Formula; Space group; Case; Theory; Remark; Cell volume per atom [A^3/atom]; lab value
PbGeAs2; R3m; -; PBE+D3(BJ); -; 30.0; -
In2AlP2As; I-4m2; -; DFT-PBE; -; 25.2; -
Re2AlB2 (rhenium aluminum boride); Cmmm; -; DFT-PBEsol; -; 10.5; -
CuPt-ordered InGaP2; R3m; -; MACE-MPA-0 (machine-learned potential); -; 23.9; -
rutile-type IrO2; -; -; r²SCAN+D3(BJ)-ATM; -; 10.6; volume = 10.68 Å³/atom (diffraction)
HfW2MoN4; P-3m1; -; PET-MAD-S 1.6 (machine-learned potential); -; 10.4; -
AgInS2 (silver indium sulfide); Fdd2; -; DFT-r2SCAN; -; 24.6; AgInS2 (R-3m): volume = 19.76 Å³/atom (diffraction)
Al2NP; P3m1; under 20 GPa; DFT-r2SCAN; -; 13.2; -
Mo2SeS3; P3m1; +1.6% equibiaxial strain in (0001); DFT (LDA); -; 17.9; -
ScInAlN3 (scandium indium aluminum nitride); P3m1; [11-20] axis strained uniaxially by -0.75%; DFT-PBEsol; -; 10.6; -
BaTiNi2Sb2; R3m; +1% uniaxial strain along [0001]; MACE-MPA-0 (machine-learned potential); -; 23.2; -
Ru2Ni2GeSi3; Pm; -; PET-OMat-S (machine-learned potential); -; 13.3; -
LiSbSe2; R-3m; -; r²SCAN+D3(BJ); -; 22.5; -
Al2InN3 (aluminum indium nitride); P-3m1; -; PET-OMat-S (machine-learned potential); -; 9.9; -
MgCo6P4 (magnesium cobalt phosphide); P-6m2; [0001] axis strained uniaxially by +2%; PET-OMAD-S (machine-learned potential); -; 11.1; unstrained MgCo6P4 (P-6m2): volume = 11.62 Å³/atom (diffraction)
GeSi11; C2; -; GFN1-xTB (tight binding); -; 22.2; -
Rb2PbSnBr6; P4/mmm; -; DFT-PBE; -; 41.5; -
AuGaTe2 (gold gallium telluride); P3m1; +1% equibiaxial strain in (0001); DFT (LDA); -; 29.8; -
A15 V3Al; -; -; DFT-r2SCAN; -; 13.7; -
intermetallic AgAl3; Cmmm; [010] axis strained uniaxially by -0.8%; EAM (force field); -; 16.6; -
Li2CuS2 (lithium copper sulfide); P-4m2; P-4m2 ordering, 67% unlike pairs; vdW-DF2; -; 18.6; -
beta-HgS; F-43m; -; DFT-PBEsol; doubtful; 25.5; volume = 25.05 Å³/atom (diffraction)
SnPb2Si3Ge6; P31m; -; DFT (LDA); -; 24.3; -
Ti8Mo4CN3; P-3m1; -; DFT-PBEsol; -; 12.9; -
intermetallic Li2PdAl; F-43m; -; PET-MAD-S 1.6 (machine-learned potential); -; 14.1; volume = 13.72 Å³/atom (diffraction)
intermetallic TiTa5Ru6; P2/m; -2% equibiaxial strain in (010); DFT-PBE; -; 15.4; -
MgZn3Sb2S; P4/mmm; -; DFT-PBE; -; 24.7; -
MgSnO3; I4/mcm; -; MACE-MPA-0 (machine-learned potential); -; 12.2; -
Zn2SSe; R-3m; -; DFT-PBEsol; -; 17.0; -
In2PSb; P-4m2; -; DFT-PBE; -; 30.9; -
Zn3AlGaO6; R3m; -; SevenNet-l3i5+D3(BJ) (machine-learned potential); -; 11.0; -
Na2TaNbO6 (sodium tantalum niobium oxide); R-3; [0001] axis strained uniaxially by -1%; DFT (LDA); -; 11.4; -